Simulation summary

Calculations on TaVPt₈ [Cmmm, no. 65] with r2SCAN meta-GGA (remark: doubtful: the k-mesh, or the interpolation on it, may be too coarse) yield a mean density of states in a window of roughly ±0.2 eV centred on EF of 1.067 states/eV per atom.
Calculations on Nb₂V₂Si₃ [C2/m, no. 12] with HSE06 hybrid DFT yield a ΘD (elastic) of 488.9 K.
With DFT (PBEsol), we obtain for wurtzite ZnTe (+1.5% (112̄0) biaxial strain) an atomic volume of 28.3 Å^3/atom. When unstrained ZnTe (P63mc) is measured, the volume is 27.59 Å³/atom (diffraction).
Calculations on Mg₃InN₃ [P6₃/mmc, no. 194] with r2SCAN meta-GGA yield a softest optical mode frequency at q = 0 (negative if unstable) of -25.87 cm⁻¹.
With DFT (PBEsol), we obtain for Fe₂PdMn₆ [C2/m, no. 12] (remark: not the ground state; doubtful) an a-axis lattice constant of 7.914 Å, a lattice parameter b of 3.491 Å, a c of 7.567 Å, a density ρ of 9.206 g/cm³, an average nearest-neighbour interatomic distance of 2.409 Å and an angle β between the conventional lattice vectors a and c of 109.1 degrees.
Calculations on Pd₇Cd [Fm3̄m, no. 225] with DFT-LDA yield an atomic volume of 14.6 Å^3/atom.
With r2SCAN meta-GGA, we obtain for Y3ZrRh4 [P4/mmm] (-1% biaxial strain in the (001) plane) a mean in-plane stress σ∥ (positive = tensile) of -2.327 GPa.
With GFN1-xTB (tight binding), we obtain for β-W a Voigt–Reuss–Hill shear modulus of 84.49 GPa, an isotropic Young's modulus in the Voigt–Reuss–Hill (VRH) scheme of 229.9 GPa, a single-crystal elastic constant C11 of 638.4 GPa, a single-crystal elastic constant C12 of 92.26 GPa, a single-crystal elastic constant C44 of 27.65 GPa and a Poisson's ratio (Hill) of 0.360. Experimentally, W (Im-3m) has a Young's modulus of 400 GPa (bulk) and a Poisson's ratio of 0.28 (wire). Experimentally, W (bcc, Im-3m) has a shear modulus of 160.6 GPa.